DFT results

HfNbTi2Si4 (space group Pmmm) (+1.5% biaxial strain in the (100) plane) was studied in GGA-PBEsol, where its cell parameter a equals 3.573 angstrom, its unit cell dimension b equals 4.523 angstrom, its cell parameter along the c axis equals 7.685 angstrom, its volumetric mass density equals 6.411 g/cm³, its ⟨d_NN⟩ equals 2.597 angstrom and its shortest center-to-vertex distance in the Hf coordination polyhedron equals 2.691 angstrom.
In the lab, V3B4 (Immm) shows a = 2.982, b = 3.06, c = 13.225 Å (295 K, diffraction, on the paper's own axes). In the lab, unstrained V3B4 (Immm) shows a density of 5.5 g/cm³ (specific gravity). V3B4 (space group Immm) (+0.8% biaxial strain in the (001) plane) was studied in GGA-PBEsol, where its cell parameter a equals 2.989 angstrom, its unit cell dimension b equals 3.039 angstrom, its cell parameter along the c axis equals 13.11 angstrom, its volumetric mass density equals 5.469 g/cm³, its ⟨d_NN⟩ equals 1.953 angstrom and its shortest center-to-vertex distance in the B coordination polyhedron equals 1.724 angstrom.